Calculated properties

CaPbBr$_{4}$ in P2$_{1}$/c by rev-vdW-DF2 → volume per atom 34 Å³/atom
La2Mg in P-62m by DFT-r2SCAN → volume per atom 33 Å³/atom
Li$_{2}$PdP in F$\bar{4}$3m by DFT-r2SCAN → volume per atom 13 Å³/atom
Ge$_{2}$OCl$_{2}$ in C2/m by r2SCAN+rVV10 → volume per atom 24 Å³/atom
Ca$_{3}$BC$_{2}$ in P4$_{2}$/mnm by DFT-PBEsol → volume per atom 17 Å³/atom
TaBe$_{2}$ in Fd$\bar{3}$m by DFT-r2SCAN → volume per atom 11 Å³/atom
CaBe$_{2}$Cl$_{6}$ in C2/c by r2SCAN+rVV10 → volume per atom 23 Å³/atom
TlInCl2 in Amm2 by r2SCAN+rVV10 → volume per atom 29 Å³/atom
KAlSn in Pnma by DFT-r2SCAN → volume per atom 28 Å³/atom
BeH in C2/m by DFT-r2SCAN → volume per atom 8 Å³/atom
Li$_{3}$Ga$_{8}$ in Immm by DFT-PBE → volume per atom 19 Å³/atom
LaZnAsTe in R3m by r2SCAN+rVV10 → volume per atom 29 Å³/atom
Na$_{4}$WMo$_{3}$O$_{14}$ in C2/c by r2SCAN+rVV10 → volume per atom 14 Å³/atom
Na$_{2}$Mg$_{2}$Br$_{3}$Cl$_{3}$ in R3 by DFT-r2SCAN → volume per atom 25 Å³/atom
CrB-type ZrPt by DFT-PBEsol → volume per atom 19 Å³/atom; vs measured: ZrPt (Pm-3m): volume 18.13 Å³/atom (diffraction)
LuOs$_{2}$Ge$_{2}$ in I4/mmm by DFT-r2SCAN → volume per atom 17 Å³/atom